First-principles data

Q: What does HISS give for the (001) facet of tolovkite (IrSbS) (space group P2₁3) (15.1 Å thin film) (remark: doubtful: it includes the strain energy of another functional's geometry)?
A: The surface energy per unit area is 1.40 J/m^2.

Q: What does r2SCAN+rVV10 give for a 2D sheet of Bi₂Sb₄STe₈ (space group Cm) (2 ML)?
A: The electron affinity is 4.47 eV.

Measurements on CaAl2O4 (P21/m) find a = 5.556, b = 3.763, c = 7.056 Å (on the paper's own axes).
Q: What does r²SCAN give for monocalcium aluminate (CaAl₂O₄) (space group P2₁/m)?
A: The lattice parameter a is 5.559 angstrom, the unit-cell parameter b is 3.762 angstrom and the unit cell dimension c is 7.052 angstrom.

Task: estimate the HSE result for the (001) surface of IrBiO4 (space group P21/c) (7.3 Å film) (remark: doubtful: it includes the strain energy of another functional's geometry).
Answer: surface energy per unit area 0.71 J/m^2

Task: estimate the r²SCAN result for the (100) facet of calcium rhodium gallium germanide CaRh₂GaGe (space group P4/nmm) (6.2 Å thin film).
Answer: ⟨dNN⟩ 2.553 angstrom, vertical distance between the film's topmost and bottommost nuclei 4.342 angstrom and shortest interatomic contact 2.391 angstrom

Task: estimate the optB86b-vdW result for HfMo₃Se₂Te₆ (space group P3m1).
Answer: DOS within ~0.4 eV of EF 0.274 states/eV per atom

Q: What does PBEsol+U give for the vanadium indium aluminum oxide VIn₂AlO₆ (space group R3)?
A: The largest local magnetic moment (spin contribution) is 1.863 μB.

Task: estimate the GGA-PBEsol result for the nickel tin sulfide Ni₂SnS₄ (space group Fd3̄m).
Answer: DOS within ~0.4 eV of EF 0.697 states/eV per atom

Q: What does TM give for a neutral vacant N site (VN) (site 2 of 5) in Ta₃W₅C₃N₅ (space group Pm) (32-atom host supercell, chemical potentials taken from the elemental phases) (remark: doubtful: it includes the strain energy of another functional's geometry)?
A: The ΔEf is 1.23 eV.

Task: estimate the GGA-PBEsol result for a neutral native Sc interstitial (Scᵢ) in Sc-Ti-Al compound ScTi₂Al₄ (space group I4/mmm) (28-atom host supercell, chemical potentials taken from the elemental phases).
Answer: ΔEf 2.13 eV

Q: What does HSE give for the Sr-Pd-Sn compound Sr₂PdSn₃ (space group Fmmm)?
A: The bulk modulus B is 44 GPa.

Task: estimate the HSE result for a P substitutional on S (PS) in AgHS (space group Ama2) (substituted fraction x = 1/8).
Answer: calculated largest energy gap near the Fermi level 1.443 eV and calculated energy gap between occupied and unoccupied states 0.000 eV